Simulation summary

## TaNI (Pmmn)
r2SCAN+rVV10 results
E<sub>f</sub>: -0.94 eV/atom

## cotunnite-type BaI<sub>2</sub>
r2SCAN+rVV10 results
E<sub>f</sub>: -2.10 eV/atom
experimental value: formation enthalpy -144.5 kcal/mol (298 K)

## Hf<sub>2</sub>NbIn (P4/mmm)
DFT (PBEsol) results
ω<sub>ln</sub>: 11.2 meV
intrinsic London penetration depth: 57 nm
coherence length ξ of the defect-free superconductor: 99 nm
spread of SC gap Δ(k) over the FS: 42 %
twice the first moment of the Eliashberg function α²F(ω): 130 meV²

## ordered PtAs<sub>1.5</sub>P<sub>0.5</sub> (R-3)
HSE06 hybrid DFT results
calculated smallest valence-to-conduction band separation at the same k-point: 1.58 eV

## Hg3Mo3Te2Se4 (P321), no spin
r2SCAN+rVV10 results
E<sub>f</sub>: -0.42 eV/atom

## Cs<sub>2</sub>GeBrCl<sub>3</sub> (Aem2)
r2SCAN+rVV10 results
E<sub>f</sub>: -1.70 eV/atom

## Cs<sub>2</sub>MoO<sub>4</sub> (Fd-3m)
r2SCAN meta-GGA results
calculated smallest valence-to-conduction band separation at the same k-point: 4.39 eV

## CaZn (Cmcm)
r2SCAN meta-GGA results
minimum over directions of the r2SCAN phonon-limited resistivity ρ at 300 K: 11.39 uOhm cm

## LaCd<sub>2</sub>Zn<sub>2</sub> (I4/mmm)
r2SCAN meta-GGA results
average volume per atom: 22.2 Å³ per atom

## BiPtSe (P2<sub>1</sub>3)
r2SCAN, from the optical spectrum results
ω<sub>p</sub>,intra: 3.42 eV

## Cs<sub>2</sub>P<sub>2</sub>S<sub>6</sub> (Immm), gap: G0W0
the Bethe-Salpeter equation (on r2SCAN's bands) results
BSE binding energy of the lowest singlet exciton: 1.182 eV
first bright exciton energy above S<sub>1</sub>: 910 meV
energy of the first non-dark singlet exciton relative to the lowest singlet: 380 meV
total oscillator strength per unit volume of the lowest-energy bright exciton: 0.30 per nm³
f<sub>osc</sub> (first bright exciton, optimal polarization): 0.9 per nm³
exciton singlet–triplet splitting: 199.9 meV

## CaZnSi (P6<sub>3</sub>/mmc)
DFT (PBEsol) results
twice the first moment of the Eliashberg function α²F(ω): 76 meV²
ω<sub>ln</sub>: 15.6 meV

## TiAl3-type TaPt<sub>3</sub>
phonons alone in r2SCAN, at 300 K results
electronic mean free path ℓ at T = 300 K calculated with r²SCAN: 12.8 nm

## Li2MnFeO4 (I-4m2)
r2SCAN+U results
calculated smallest valence-to-conduction band separation at the same k-point: 1.44 eV

## KGaCr<sub>2</sub>O<sub>8</sub> (C2/m)
r2SCAN+rVV10 results
largest Brillouin scattering figure of merit n⁷p²/ρv: 448 10⁻⁹ m² s/kg
pressure coefficient of the mean refractive index: 22.76 10⁻³ per GPa
highest photoelastic stress coefficient: 12.51 per TPa
maximum acousto-optical figure of merit n⁶p²/(ρv³) for longitudinal sound waves: 23.99 10⁻¹⁵ s³/kg

## NaNbS2 (P-6m2)
r2SCAN+rVV10 results
average electron effective mass: 0.59 mₑ

## MgRuB<sub>2</sub> (Pnma)
r2SCAN, from the Fermi surface results
direction-averaged plasma frequency: 2.37 eV

## BaBeTiO4 (P3)
r2SCAN+rVV10 results
average volume per atom: 13.7 Å³ per atom

## NaTaTe2 (P63/mmc)
r2SCAN+rVV10 with independent particles and G0W0's gap results
remark: on G0W0's gap
photovoltaic efficiency limit for an absorber thickness of 500 nm: 19.8 %
absorption coefficient at 1064 nm: 7.38 per μm

## Mg<sub>2</sub>Si (Fm-3m)
HSE06 hybrid DFT results
calculated smallest valence-to-conduction band separation at the same k-point: 2.54 eV
theoretical density: 2.00 g/cc
experimental value: smallest direct gap 2.1 eV (fluorite, Γ15 to Γ1 transition, from optical spectra), density 1.99 g/cm³ (300 K)

## ScMoC<sub>2</sub> (P6<sub>3</sub>/mmc)
r2SCAN meta-GGA results
theoretical density: 6.18 g/cc
E<sub>hull</sub> (compound itself excluded from the hull): 7 meV atom⁻¹
cohesive energy: 6.67 eV/atom
DOS(E<sub>F</sub>): 0.71 per eV per atom

## Ti<sub>2</sub>WMo<sub>3</sub>Re<sub>4</sub> (R-3m)
r2SCAN meta-GGA results
magnetic moment: 0.00 μB/atom

## GeP2Br2 (P21)
r2SCAN+rVV10 results
average electron effective mass: 0.50 mₑ

## RaBaZnN<sub>2</sub> (C2/m)
HSE06 hybrid DFT results
assured m*<sub>DOS</sub>,e (HSE06): 1.52 mₑ
valence band complexity factor N<sub>v</sub>*K* from HSE06: 2
hole density-of-states effective mass (HSE06): 2.32 mₑ
smallest eigenvalue of the HSE06 hole effective mass tensor: 0.77 mₑ
HSE06 hole effective mass along the heaviest direction: 4.30 mₑ
min[E<sub>VB1</sub>(k) − E<sub>VB2</sub>(k)] for the top two valence bands near the VBM (HSE06): 0.08 eV

## NaAg2PS4 (I-42m)
DD-r2SCANH with spin-orbit coupling results
calculated bandgap energy: 3.27 eV

## Ba<sub>2</sub>NI (R3m)
r2SCAN+rVV10 results
pressure coefficient of the mean refractive index: 19.10 10⁻³ per GPa
highest photoelastic stress coefficient: 73.7 per TPa
maximum acousto-optical figure of merit n⁶p²/(ρv³) for longitudinal sound waves: 37.33 10⁻¹⁵ s³/kg
largest Brillouin scattering figure of merit n⁷p²/ρv: 791.6 10⁻⁹ m² s/kg

## RbSnSb (P6<sub>3</sub>mc)
self-consistent phonons (a learned potential corrected by r2SCAN+rVV10, on DFT's structure as the potential relaxed it when warm) results
SCPH atomic volume at 300 K using an r2SCAN-corrected potential: 38.79 Å³ per atom
degree of anharmonicity σ at 300 K from SCPH, as relaxed with a machine-learning potential corrected to r²SCAN+rVV10: 0.21

## LaRuSi (P4/nmm)
r2SCAN meta-GGA results
electrical resistivity at 300 K: 53.6 uOhm cm

## lithium niobite (LiNbO<sub>2</sub>)
r2SCAN+rVV10 results
theoretical density: 5.80 g/cc
E<sub>hull</sub> (compound itself excluded from the hull): -124 meV atom⁻¹
cohesive energy: 6.18 eV/atom

## B2 PdBe (Pm-3m)
r2SCAN meta-GGA results
average volume per atom: 11.1 Å³ per atom
experimental value: volume 11.13 Å³/atom (diffraction)

## double perovskite La<sub>2</sub>MgSnO<sub>6</sub>
r2SCAN meta-GGA results
bulk modulus B<sub>0</sub>: 148 GPa

## Hf<sub>2</sub>RuPtAs<sub>2</sub> (P-4m2)
DFT (PBE) results
E<sub>f</sub>: -0.79 eV/atom